Calculated properties

compound; space group; case; theory; remark; result; experiment
MoCoSi; P-62m; +1.5% uniaxial strain along [11-20], other dimensions held; DFT-r2SCAN; -; computed band-gap energy 0.00 eV; -
tetragonal V8CO; P4/mmm, No. 123; 6 GPa; DFT-r2SCAN; -; electronic DOS in a window of about ±0.2 eV centered on the Fermi energy 1.140 states/eV per atom; -
monoclinic ZnCdCl2Br2; Cm, No. 8; +3% biaxial strain in (100), no Poisson relaxation; r²SCAN+D3(BJ); doubtful; hole effective mass (harmonic mean over directions) 1.578 m₀; -
Cd3ZnHgSeTe4; C222; -; rSCAN; doubtful: it includes the strain energy of another functional's geometry; heat of formation -0.51 eV atom⁻¹; -
hexagonal TiSrO3; P6_3/mmc, No. 194; -1% [1-100] uniaxial strain; rigid-ion Morse (force field); -; "strain energy 0.851 meV atom⁻¹; uniaxial stress (+ tensile, − compressive) -2.154 GPa"; -
Al2B4N5P; Cm; +0.8% biaxial strain in the (001) plane; rev-vdW-DF2; -; "longest P bond length in the first coordination shell 1.963 angstrom; out-of-plane strain normal to (001) -2.060 %"; -
NaScSe2O6; Pnma; +2.25% shear strain between [010] and [100]; DFT-PBEsol; doubtful: the cell isn't fully relaxed; "hole effective mass (harmonic mean over directions) 1.798 m₀; strain energy 0.428 meV atom⁻¹; shear stress 0.397 GPa"; -
MgCo2O4; Pmmn; -; DFT (LDA); doubtful; hole effective mass (harmonic mean over directions) 2.997 m₀; -
PbZnTe2; R-3m; at 3 GPa; DFT-PBEsol; -; volume per atom 26.1 A^3/atom; -
trigonal Bi2Se; P-3m1, No. 164; +2.4% [11-20] uniaxial strain; PBE+D3; -; computed band-gap energy 0.00 eV; -
HgZn2Sn3P6; P-4m2; -2% biaxial strain in the (110) plane; DFT-PBE; -; out-of-plane strain normal to (110) 2.005 %; -
triclinic Zr2N2O; P1, No. 1; -; DFT-PBEsol; doubtful; hole effective mass (harmonic mean over directions) 0.913 m₀; -
tetragonal HfO2; P4_2/nmc, No. 137; +2% strain along the [001] axis, no transverse cell relaxation; PET-OMAD-S (machine-learned potential); -; "strain energy 3.792 meV atom⁻¹; uniaxial stress (+ tensile, − compressive) 5.366 GPa"; -
cubic Zn4SeS3; P-43m, No. 215; -; Stillinger-Weber (force field); -; volume per atom 20.8 A^3/atom; -
GeS; -; 2D sheet, biaxially strained in plane by -1.2%; DFT (LDA); -; ionization energy 5.49 eV; -
monoclinic Hf3CN2; P2/m, No. 10; -; PET-OMAD-S (machine-learned potential); -; K0 252 GPa; -
LiFeC2O6; R32; -; PBE+D2; doubtful: it includes the strain energy of another functional's geometry; heat of formation -1.47 eV atom⁻¹; -
AgNbN2; R-3m; -; DFT-PBE; -; volume per atom 12.8 A^3/atom; -
monoclinic W2CdZnO8; P2, No. 3; -0.8% [100] uniaxial strain; DFT-r2SCAN; -; "strain energy 0.363 meV atom⁻¹; uniaxial stress (+ tensile, − compressive) -1.114 GPa"; -
orthorhombic Sn2CSiO8; Cmmm, No. 65; -; DFT-PBEsol; -; "crystallographic density Dx 5.116 g/cm3; mean nearest-neighbour (NN) spacing 1.663 angstrom; a-axis length 6.282 angstrom; cell length b 7.225 angstrom; c lattice constant 5.799 angstrom; mean bond length between the C site and its 6 nearest neighbours 2.024 angstrom"; -
rhombohedral MnGe3SSe3; R3m, No. 160; -; DFT-PBE; -; volume per atom 21.4 A^3/atom; -
tetragonal B2PN; P-4m2, No. 115; -2.4% biaxial strain in (001), no Poisson relaxation; PBE+D3; without LO-TO splitting; ω_max(Γ) 955 cm-1; -
monoclinic AlSc3O6; Cm, No. 8; -; DFT-PBEsol; -; heat of formation -3.40 eV atom⁻¹; -
beta-MoSi2; -; -; DFT-PBE; -; volume per atom 13.6 A^3/atom; MoSi2 (I4/mmm): volume = 13.42 Å³/atom (diffraction)